First-principles data

Task: estimate the PET-OMAD-S (machine-learned potential) result for hexagonal Ta3CN2 (P-62m).
Answer: volume 10.8 Å3/atom

Q: What does HSE06 give for hexagonal ZnCsP (P6_3/mmc)?
A: The a-axis lattice constant is 4.130 Å, the b lattice parameter is 7.155 Å, the cell length c is 11.67 Å, the crystal density is 4.417 g/cm^3, the average distance from each atom to its closest neighbor is 2.845 Å and the avg. distance from P to its 3 NNs is 2.385 Å.

Task: estimate the GW (G0W0 from r2SCAN) result for triclinic Li4KCs3O4 (P1).
Answer: computed minimum direct band gap 3.093 eV

Q: What does PBEsol give for trigonal LiCsGeF6 (P312)?
A: The volume is 16.8 Å3/atom.

Task: estimate the MACE-MPA-0 (machine-learned potential) result for monoclinic BiLiKRb (P2_1/m).
Answer: bulk modulus B 13 GPa

Task: estimate the LDA result for tetragonal AlY4Mg3 (P4/mmm).
Answer: volume 24.9 Å3/atom

Q: What does PBEsol give for cotunnite-type PbBr2 (at 6 GPa)?
A: The bulk modulus B is 61 GPa.

Task: estimate the PBEsol result for cubic ZnScMg2 (F-43m).
Answer: θD from elastic constants 395.2 K

Task: estimate the HSE06 result for orthorhombic Ga2In2Mg4SrBa (Amm2).
Answer: computed band gap 0.00 eV

Task: estimate the GFN1-xTB (tight binding) result for orthorhombic Al4NP2As (Pmm2) (uniaxially strained by -0.5% along [001]).
Answer: elastic strain energy 0.087 meV/atom and uniaxial normal stress (compression negative) -0.306 GPa

Q: What does WC give for cubic TaTl3S4 (I-43m)?
A: The volume is 27.2 Å3/atom.
In experiments on TaTl3S4 (I-43m), the volume is 28.20 Å³/atom (diffraction).

Task: estimate the SCAN result for cubic Ni2Nb (Fd-3m).
Answer: DOS near EF (about ±0.2 eV) 1.637 states/eV per atom

Task: estimate the PBEsol+DMFT result for full-Heusler GaMnCo2 ((111) biaxial strain, ε∥ = +2%, ε⊥ = 0).
Answer: maximum long-time d-shell magnetic moment in the paramagnetic phase 3.380 Bohr magnetons and max. d-shell μ_inst 3.575 Bohr magnetons

Task: estimate the HSE06 result for Mg2TaO3 (C2/m).
Answer: DOS near EF (about ±0.4 eV) 0.233 states/eV per atom

Q: What does PBEsol give for trigonal GaNbF6 (P312) (under biaxial strain of -0.8% in the (0001) plane) (remark: doubtful)?
A: The volume is 18.5 Å3/atom.

Task: estimate the PBEsol result for tetragonal In2Ti6C (P4/mmm).
Answer: enthalpy of formation -0.41 eV atom⁻¹

Q: What does PBEsol give for rhombohedral Li2CsP (R-3m) (remark: doubtful)?
A: The ε∞ (isotropic average) is 6.232 and the directionally averaged long-wavelength refractive index is 2.496.

Task: estimate the PBEsol result for orthorhombic Zn3HgSeTeS2 (Pmm2).
Answer: VRH shear modulus G 23.80 GPa, Young's modulus E in the Hill approximation 63.27 GPa, maximum zone-centre vibrational frequency of the computational cell 304.5 cm^-1, mixing energy relative to HgZn3SeTe3 and HgZn3SeS3 in the Pmm2 structure 19.07 meV/atom, Poisson's ratio from the Hill-averaged bulk and shear moduli 0.329 and longitudinal sound velocity vl (polycrystalline) 3.967 km/s

Q: What does PBEsol give for orthorhombic Li2O (Pnma)?
A: The enthalpy of formation is -1.79 eV atom⁻¹.
As measured, Li2O (Fm-3m) has a formation enthalpy of -142.3 kcal/mol (298 K).

Q: What does PET-OMAD-S (machine-learned potential) give for orthorhombic ZnTi2Ge3 (Amm2) (under biaxial strain of -2% in the (100) plane)?
A: The softest optical mode frequency at q = 0 (negative if unstable) is 92.36 cm^-1.

Q: What does r2SCAN give for tetragonal GaN (P4_2/mnm)?
A: The softest optical mode frequency at q = 0 (negative if unstable) is 81.41 cm^-1, the average lattice thermal conductivity at 300 K is 148.2 W/(m K), the κL perpendicular to c at 300 K is 133.6 W/(m K), the lattice thermal conductivity κL along c at 300 K is 177.5 W/(m K) and the κl,avg (300 K, no isotope scattering) is 159.8 W/(m K).
Measurements on GaN (P63mc) find a thermal conductivity of 2 W/(cm K) (single crystal, 1e+18 carriers per cm³, in the basal plane, 298 K, n-type, laser flash) and a thermal conductivity of 200 W/(m K) (along c). Measurements on GaN (hexagonal, P63mc) find a thermal conductivity of 210 W/(m K).

Task: estimate the HSE06 result for Zr3AlC2 (P63/mmc) (on the lattice of Ti3AlC2).
Answer: computed band gap 0.00 eV

Task: estimate the r2SCAN result for Mg6HgO7 (Immm).
Answer: harmonic mean of the directional hole effective masses 2.351 mₑ

Task: estimate the N12 result for trigonal SnSi2 (P3m1) (under biaxial strain of +1.2% in the (0001) plane).
Answer: volume 24.4 Å3/atom